First-principles data

formula; space group; measured; theory; bulk elastic modulus [GPa]
PtNiGeSi; Pmc21; -; GGA-PBE; 155
TiSn3O8; C222; -; MACE-MPA-0 (machine-learned potential); 141
Cu₅SbAsO₁₀; P1, triclinic; -; MACE-MPA-0 (machine-learned potential); 51
Hg₄SeTeS₂; Pmm2, orthorhombic; -; GGA-PBEsol; 52
Lu₂SO₂; Ima2, orthorhombic; -; MACE-MPA-0+D3(BJ) (machine-learned potential); 131
Ga₃InSbP₃; R3m, rhombohedral; -; GGA-PBE; 61
Zn2AsI; P3m1; -; GGA-PBEsol; 31
Sn3PbSeS3; P4/mmm; -; PET-OMat-S (machine-learned potential); 53
AlGaIn₂Sb₄; Cm, monoclinic; -; GGA-PBE; 41
Al₂Mo; Cmmm, orthorhombic; -; SevenNet-l3i5 (machine-learned potential); 139
rhombohedral perovskite lanthanum gallium oxide; -; LaGaO3 (Pnma): bulk modulus 165 GPa (second-order Birch-Murnaghan fit to published V-P data); GGA-PBE; 161
Zn₂HgCd₂Se₄S; Cm, monoclinic; -; Stillinger-Weber (force field); 64
WC-type TaC; P-6m2; TaC (Fm-3m): bulk modulus 330 GPa; GGA-PBEsol; 311
Ti₂N₂O; Cmc2₁, orthorhombic; -; MACE-MPA-0 (machine-learned potential); 69
Ta3Nb2C5; R-3m; -; PET-MAD-S 1.6 (machine-learned potential); 235
Ti₃CN₂; P3̄m1, trigonal; -; GGA-PBE; 268